- monoclinic Sr₂ReTcO₆ [P2₁/c]: DFT-r2SCAN maximum local magnetic moment 1.42 Bohr magnetons, μ_0M_s 0.00 T
- hexagonal CoNiPt₃Cu [P6̄]: DFT-r2SCAN maximum local magnetic moment 2.21 Bohr magnetons, absolute spin polarisation at the Fermi level 52 %
- tetragonal YNi₂Ga₂ [I4/mmm]: DFT-r2SCAN maximum local magnetic moment 0.35 Bohr magnetons, μ_0M_s 0.00 T, absolute spin polarisation at the Fermi level 0.0 %, energy by which FM order is favored over the best competing order -2.6 meV per magnetic atom
- MgMnGe [P4/nmm]: DFT-PBE maximum local magnetic moment 3.59 Bohr magnetons, μ_0M_s 0.00 T, absolute spin polarisation at the Fermi level 0.0 %, energy by which FM order is favored over the best competing order -238 meV per magnetic atom [experimental value: ordered moment 2.9 μB (powder, for Mn, 2 K, neutron diffraction)]
- rhombohedral CaMnN₂ [R3̄m]: DFT-r2SCAN maximum local magnetic moment 2.76 Bohr magnetons, μ_0M_s 0.00 T, energy by which FM order is favored over the best competing order -5 meV per magnetic atom
- cubic Tl₂HgPdF₆ [Fm3̄m]: DFT-r2SCAN maximum local magnetic moment 1.30 Bohr magnetons, μ_0M_s 0.00 T, energy by which FM order is favored over the best competing order -73 meV per magnetic atom
- trirutile-type lithium hexafluoromolybdate(IV): DFT-r2SCAN maximum local magnetic moment 1.08 Bohr magnetons, μ_0M_s 0.23 T, energy by which FM order is favored over the best competing order 0.0 meV per magnetic atom
- rutile rhenium dioxide: DFT-r2SCAN maximum local magnetic moment 0.52 Bohr magnetons, μ_0M_s 0.00 T, absolute spin polarisation at the Fermi level 0.0 %, energy by which FM order is favored over the best competing order -25 meV per magnetic atom